Computed values

Crystal	Symmetry	Case	Method	Remark	Result	lab value
zinc-blende ZnTe	-	strained +4.5% in shear between [001] and [110]	DFT (r2SCAN)	-	lowest q = 0 optical phonon frequency ν_opt (minus sign if imaginary) 171.2 cm-1; mean electronic dielectric constant ε∞ 7.877; mean long-wavelength refractive index 2.807	unstrained ZnTe (F-43m): electronic permittivity = 7.28; unstrained ZnTe (zincblende, F-43m): refractive index = 2.72 (at 2870 nm)
tetragonal Al₃Rh₄Ti	I4/mmm	-	DFT (r2SCAN)	-	formation energy -1.11 eV/atom	-
monoclinic As₄In₂Sr₃	C2/m	-	r²SCAN0	-	calculated lowest direct band-gap energy E_dir 1.860 eV	-
AgCu2SbTe4	I-42m	at 4 GPa	optB86b-vdW	-	near-Fermi-level density of states (DOS, window half-width ≈ 0.2 eV) 0.181 states/eV per atom	-
rhombohedral Ag₄As₂Ca	R3̄m	-	hybrid DFT (HSE06)	-	near-Fermi-level density of states (DOS, window half-width ≈ 0.2 eV) 0.048 states/eV per atom	-
monoclinic ordered In₀.₅Ga₀.₂₅Al₀.₂₅Sb	Cm	-	r²SCAN+D3(BJ)	-	electron effective mass 0.03 m0	-
Al5N2As3	R3m	at 3 GPa	DFT (r2SCAN)	-	unit cell dimension a 3.608 angstrom; density ρ 3.804 g/cm³; avg. NN distance rNN 2.123 angstrom; average Al-site bond length (first coordination sphere) 2.218 angstrom	-
tetragonal AuPdTi	I4mm	-1% biaxial strain parallel to (110)	HSEsol	-	calculated energy gap 0.00 eV	-
rhombohedral Ag₂Se₂Sr	R3̄m	-	DFT (r2SCAN)	-	electron effective mass 0.09 m0	-
NaBe4P3	R-3m	-	DFT (r2SCAN)	-	electron effective mass 0.35 m0	-
orthorhombic Rh₂W	Immm	lattice fixed to that of WCo₂	PET-OMat-S (machine-learned potential)	-	lowest q = 0 optical phonon frequency ν_opt (minus sign if imaginary) 167.7 cm-1	-
trigonal CoIrLaO₆	P312	-	MACE-MPA-0 (machine-learned potential)	-	elastic modulus C44 42.00 GPa; Poisson's ratio from the Hill-averaged bulk and shear moduli 0.356; isotropic aggregate VP 4.947 km/s; transverse sound velocity vt of the polycrystalline aggregate 2.341 km/s; elastic Debye temperature θD 332.5 K	-
trigonal K₂Mg₂O₇Si₂	P3̄1m	at p = 4.5 GPa	hybrid DFT (HSE06)	without LO-TO splitting	ω_max(Γ) 971 cm-1	-
rhombohedral AsCuGeP	R3m	-	r²SCAN+SOC	-	near-Fermi-level density of states (DOS, window half-width ≈ 0.2 eV) 0.316 states/eV per atom; Fermi velocity averaged over the Fermi surface 5.912 10⁵ m/s	-
Ba3Hf2ZrO9	Cmmm	-	SevenNet-l3i5 (machine-learned potential)	-	average volume per atom 15.0 Å3/atom	-
B1 strontia	-	-0.8% biaxial strain parallel to (001)	DFT (r2SCAN)	-	average volume per atom 17.0 Å3/atom	unstrained SrO (Fm-3m): volume = 17.18 Å³/atom (diffraction)